PET-OMat-S (machine-learned potential) gives monoclinic Co6PdNi in Pm, no. 6 (-1.5% biaxial strain in the (001) plane) a V/N of 11.2 A^3/atom. PBEsol predicts that hexagonal CoAg in P-6m2, no. 187 has an enthalpy of formation of 0.46 eV per atom. PET-OMat-S (machine-learned potential) gives huntite-type LaFe3B4O12 (-0.75% biaxial strain in the (0001) plane) (remark: not the ground state) an energy difference ΔE with respect to the unstrained lattice of 1.320 meV/atom and a mean in-plane normal stress in the tension-positive convention of -2.687 GPa. MACE-MPA-0 (machine-learned potential) gives tetragonal Sr2AlBiO6 in P4/mmm, no. 123 a lowest optical phonon frequency at Γ (imaginary shown as negative) of -78.60 1/cm. PBEsol predicts that tetragonal SrGa4 in I4/mmm, no. 139 has a density of states N(E) averaged over approximately EF ± 0.2 eV of 0.215 states/eV per atom, a direction-averaged Drude plasma frequency of 4.715 eV, a Drude ħω_p (ab-plane component) of 5.375 eV, a Drude plasma energy ħω_p along the c axis of 2.987 eV, a directionally averaged resistivity–mean free path product of 22.29 10⁻¹⁶ Ω m² and a basal-plane ρλ of 17.77 10⁻¹⁶ Ω m². PBEsol predicts that rhombohedral Ga3Al2P5 in R3m, no. 160 (on the lattice of Ga3Al2As5) has a mean nearest-neighbour (NN) spacing of 2.451 Å and an average distance from the P site to its 4 nearest neighbors of 2.453 Å. PBEsol gives GaNbC2 in P63mc a density ρ of 5.910 g/cc, a mean nearest-neighbour (NN) spacing of 2.023 Å, a length of lattice vector a of 3.437 Å, a lattice constant c of 10.25 Å and an average distance from the Nb site to its 4 nearest neighbors of 2.041 Å. MACE-MPA-0 (machine-learned potential) gives hexagonal EuAu5 in P6/mmm, no. 191 a V/N of 21.8 A^3/atom. Experiment gives EuAu5 (P6/mmm) a volume of 20.53 Å³/atom (diffraction). Tersoff (force field) gives hexagonal Ge3Si in P-6m2, no. 187 (+1% uniaxial strain along [0001]) a V/N of 22.1 A^3/atom. PBEsol predicts that Ge2C in P3m1 (remark: doubtful: the k-mesh, or the interpolation on it, may be too coarse) has a mean nearest-neighbour (NN) spacing of 2.097 Å and a longest Ge–X distance (X = first-shell neighbor) of 2.894 Å. r2SCAN predicts that tetragonal AlSc2N3 in I4/mmm, no. 139 has a bulk modulus of 218 GPa. HSE06 predicts that monoclinic Sb2S3 in C2/m, no. 12 has a calculated E_gap of 1.41 eV. In the lab, Sb2S3 (Pnma) shows a band gap of 1.7 eV (0 K). PBE gives cubic Mn6Rh7Ga16 in Fm-3m, no. 225 a largest local magnetic moment (spin contribution) of 3.380 μB. PBE predicts that hexagonal Pr3Ni13B2 in P6/mmm, no. 191 has an enthalpy of formation of -0.35 eV per atom. rSCAN gives tetragonal LaAl6 in P4/nbm, no. 125 a V/N of 20.6 A^3/atom. PBE predicts that zuktamrurite (FeP2) (+4.5% biaxial strain in the (001) plane) (remark: without LO-TO splitting) has an ω_max(Γ) of 414 1/cm. PBE gives monoclinic Pt4Ni4Pd3Si5 in Pm, no. 6 (+1.5% shear strain between [010] and [001]) a density of states N(E) averaged over approximately EF ± 0.4 eV of 0.495 states/eV per atom. PBE gives monoclinic GeSi2N4 in Pm, no. 6 (-0.8% biaxial strain in the (001) plane) a calculated min. direct gap of 3.684 eV. PBEsol predicts that a sheet of GeP (-2.4% biaxial strain in its plane) has an electron affinity χ of 3.89 eV. PBE gives tetragonal BaPbSn2O6 in P4/mmm, no. 123 (+0.5% uniaxial strain along [001]) an average electron effective mass of 0.21 m₀. MACE-MPA-0 (machine-learned potential) gives hexagonal InCuSc2O4 in P-6m2, no. 187 a C44 of 24.26 GPa, a polycrystalline Poisson's ratio ν (Hill average) of 0.323, a speed of sound (longitudinal, polycrystalline) of 6.374 km s⁻¹, an isotropic aggregate VS of 3.259 km s⁻¹ and a Debye temperature from elastic constants of 452.9 K. PBE gives tetragonal In3PSb2 in I-4m2, no. 119 a length of lattice vector a of 4.535 Å, a lattice constant c of 19.20 Å, a density ρ of 5.203 g/cc and a mean nearest-neighbour (NN) spacing of 2.748 Å. SevenNet-l3i5+D3(BJ) (machine-learned potential) predicts that monoclinic ZnHg5S6 in Pm, no. 6 has a Voigt–Reuss–Hill shear modulus of 12.88 GPa, a Hill-averaged Young's modulus of 35.97 GPa, a polycrystalline Poisson's ratio ν (Hill average) of 0.396, a speed of sound (longitudinal, polycrystalline) of 3.260 km s⁻¹, an isotropic aggregate VS of 1.353 km s⁻¹ and a Debye temperature from elastic constants of 156.3 K. SevenNet-0 (machine-learned potential) predicts that monoclinic CdZn3Se2Te2 in Pm, no. 6 (-1.2% biaxial strain in the (001) plane) has a V/N of 27.6 A^3/atom.